First-principles data

Crystal, Symmetry, Theory, Result, experiment
ordered InP0.8As0.2, I-4, r2SCAN, VRH shear modulus G 33.19 GPa; Young's modulus (Voigt–Reuss–Hill average) 85.29 GPa; second-order elastic constant C11 103.0 GPa; second-order elastic constant C12 43.51 GPa; second-order elastic constant C13 51.72 GPa, -
Dy3Tb5FeAl3, P63mc, PBE, E_form -0.23 eV per atom, -
α-Sn, Fd-3m, PBE, atomic volume 36.8 Å3/atom, volume = 34.19 Å³/atom (diffraction)
EuCo2Ga3, Cmcm, PBE+U, E_form -0.37 eV per atom, -